| compound | symmetry | system | method | remark | result | expt. |
|---|---|---|---|---|---|---|
| rhombohedral Hg₂SeTe | #160 | at 3 gigapascals | PBEsol | - | cell length a 4.395 Å; lattice parameter c 21.54 Å; mass per unit volume 8.402 g/cm3; mean nearest-neighbour distance 2.651 Å | - |
| SnPbZrTiO6 | Imm2 | +1.2% biaxial strain in the (001) plane | PBEsol | - | theoretical smallest valence-to-conduction band gap at the same k-point 1.990 eV | - |
| rhombohedral Ta₅V₂C₆Si | #160 | - | optB88-vdW | doubtful: it includes the strain energy of another functional's geometry | enthalpy of formation -0.57 eV per atom | - |
| monoclinic Ta₃VO₈ (tantalum vanadium oxide) | #10 | +1% isotropic strain within the (001) plane | PBE | - | density of electronic states g(E) within roughly 0.4 eV on either side of the Fermi level 0.449 states/eV per atom; DOS spin polarization near EF 33.76 %; maximum site-projected spin moment 2.060 Bohr magnetons; direction-averaged in-plane stress σip (positive for tension) 2.254 GPa | - |
| tetragonal Ru-Co-Ni compound Ru₂Co₃Ni₃ | #115 | - | MS2 | - | density of electronic states g(E) within roughly 0.2 eV on either side of the Fermi level 0.819 states/eV per atom; DOS spin polarization near EF -0.46 %; maximum site-projected spin moment 1.805 Bohr magnetons | - |
| TiFeO3 | R3m | - | PBE | doubtful | electron effective mass 2.92 m0 | - |
| tetragonal SrPbTi₂O₆ (strontium lead titanium oxide) | #123 | -1% isotropic strain within the (001) plane | r2SCAN | - | lattice strain Δd/d0 of the (001) planes 0.732 % | - |
| Mn7CdO12 | Im-3 | - | PBE+U | - | magnetization M 1.35 μB/atom | - |
| monoclinic CdMg₃O₄ (cadmium magnesium oxide) | #8 | - | PBE | - | shortest O–neighbor distance in the first coordination shell 1.962 Å; longest center-to-vertex distance in the O coordination polyhedron 2.211 Å | - |
| orthorhombic RbFe₂S₃ (rubidium iron sulfide) | #63 | under uniaxial strain of -0.8% in the [100] direction | r2SCAN | - | magnetization M 0.83 μB/atom | - |
| CuZrTeO6 | P42nm | - | PBE+U | - | magnetization M 0.11 μB/atom | - |
| Rb2CdSnIBr5 | Pmmm | on the lattice of Rb2PbSnIBr5 | PBEsol | - | density of electronic states g(E) within roughly 0.2 eV on either side of the Fermi level 0.017 states/eV per atom | - |
| tetragonal strontium iron niobate | #123 | lattice fixed to that of Ba₂FeNbO₆ | PBEsol | - | magnetization M 0.42 μB/atom | - |
| brookite titania | - | -1.5% uniaxial deformation along [010], cell otherwise fixed | Buckingham (force field) | - | energy relative to the unstrained structure 1.966 meV per atom; longitudinal stress in uniaxial tension (+) or compression (−) -4.002 GPa | - |
| hexagonal Ti₄GeSi | #187 | - | PET-OMat-S (machine-learned potential) | - | arithmetic mean of the Voigt and Reuss shear moduli 74.17 GPa; polycrystalline Young's modulus (Hill) 187.8 GPa; stiffness matrix element C11 230.8 GPa; stiffness matrix element C12 116.9 GPa; stiffness matrix element C13 53.49 GPa; stiffness matrix element C33 293.4 GPa | - |
| trigonal Ge₂V₂Te₅ | #164 | - | rev-vdW-DF2 | - | magnetization M 0.46 μB/atom | - |
| monoclinic Al₄PAs₃ | #8 | lattice fixed to that of Ga₄PAs₃ | PW91 | - | theoretical Eg 1.54 eV | - |
| cubic pyrochlore Pb₂Nb₂O₇ | - | -0.8% isotropic strain within the (001) plane | LDA | - | electron effective mass 0.92 m0 | - |
| brucite-type H₂FeO₂ | - | - | LDA+U | - | stiffness matrix element C44 31.18 GPa; maximum site-projected spin moment 3.436 Bohr magnetons; Poisson's ratio (Hill) 0.273 | ordered moment = 3.5 μB (for Fe, 10 K, neutron powder diffraction) |
| TaNbSi2 | R-3m | - | r2SCAN | - | volume per atom 16.9 Å³ per atom | - |
| cubic mercury(II) fluoride | - | - | LDA | doubtful | average high-frequency dielectric constant 3.955; polarization-averaged long-wavelength refractive index 1.989 | - |
| hexagonal Ta₄WN₅ (tantalum tungsten nitride) | #187 | under uniaxial strain of +1% in the [0001] direction | LAK | - | theoretical Eg 0.00 eV | - |
| HfTiPtSe6 | P3m1 | - | LDA | - | density of electronic states g(E) within roughly 0.2 eV on either side of the Fermi level 0.251 states/eV per atom | - |
| cubic potassium fluoride | #225 | - | r2SCAN+D3(BJ)-ATM | - | static relative permittivity 5.3 | static permittivity = 5.5 (NaCl type, infrared reflectivity oscillator fit) |
| tetragonal PbSiGe₂ | #115 | - | r2SCAN | - | volume per atom 26.0 Å³ per atom | - |
| NbPtS₄ (niobium platinum sulfide) | - | nanosheet, strained +4.8% along both in-plane axes | PET-OMat-S (machine-learned potential) | - | energy relative to the unstrained structure 32.40 meV per atom; mean in-plane 2D stress (positive = tensile) 2.926 N/m | - |
| tetragonal RuNiGe₂ (ruthenium nickel germanide) | #123 | - | PBE | - | wavenumber of the lowest-lying optical phonon at the Brillouin zone centre (negative if imaginary) 93.96 cm-1 | - |
| tetragonal ZrWTe₈ (zirconium tungsten telluride) | #89 | +2.4% uniaxial deformation along [110], cell otherwise fixed | PBEsol | - | density of electronic states g(E) within roughly 0.2 eV on either side of the Fermi level 0.298 states/eV per atom; energy relative to the unstrained structure 3.898 meV per atom; longitudinal stress in uniaxial tension (+) or compression (−) 1.740 GPa | - |
| cubic Mo-Co compound MoCo₃ | #221 | - | PBE | - | Debye temperature ΘD from the average sound velocity 562.8 K | - |
| cubic BaPbTiSnO₆ | #216 | under uniaxial strain of +2.4% in the [001] direction | LDA | - | volume per atom 12.8 Å³ per atom | - |
| orthorhombic zinc metasilicate | #72 | ε_biax = +3% in the (001) plane, all other strains zero | HSE06@PBE | - | theoretical Eg 5.16 eV | - |
| trigonal NaCaLaBr₆ (sodium calcium lanthanum bromide) | #149 | - | PBE | - | stiffness matrix element C13 15.98 GPa; stiffness matrix element C33 27.27 GPa; stiffness matrix element C44 12.16 GPa | - |